Calculated properties

compound & space group & case & measured & theory & remark & result \\
\hline
CoPtAl$_2$ & P4/mmm, #123 & - & - & RPBE & - & density of states within about 0.2 eV of the Fermi energy 0.320 states/eV per atom; Fermi velocity averaged over the Fermi surface 6.908 10⁵ m/s; spin polarisation of the electronic states near the Fermi level 25.39 %; maximum site-projected spin moment 0.777 Bohr magnetons \\
Zr2AlN3 & I4/mmm & - & - & DFT (PBE) & - & volume per atom 11.2 Å^3/atom \\
tricalcium tungstate & R$\bar{3}$, #148 & - & Ca3WO6 (P21/c): volume = 12.91 Å³/atom (diffraction) & r2SCAN meta-GGA & - & volume per atom 14.0 Å^3/atom \\
lanthanum lutetium oxide & P6$_3$/mmc, #194 & - & - & DFT (PBEsol) & - & Θ$_D$ (elastic) 373.6 K \\
NbMoSSe$_3$ & P3m1, #156 & - & - & GFN1-xTB (tight binding) & without LO-TO splitting & highest phonon wavenumber at q = 0 (without LO–TO splitting) 320 cm^-1 \\
monoclinic Zn7SeSTe5 & Cm & - & - & SCAN & - & harmonic average of the effective mass of holes over crystal directions 0.232 m₀ \\
CoNi$_4$Si$_{10}$ & R$\bar{3}$m, #166 & +1.5% [0001] uniaxial strain & - & SevenNet-0 (machine-learned potential) & - & volume per atom 13.3 Å^3/atom \\
Ba2VRuO6 & P4/mmm & - & - & DFT-LDA & - & density of states within about 0.2 eV of the Fermi energy 0.473 states/eV per atom; maximum site-projected spin moment 0.673 Bohr magnetons \\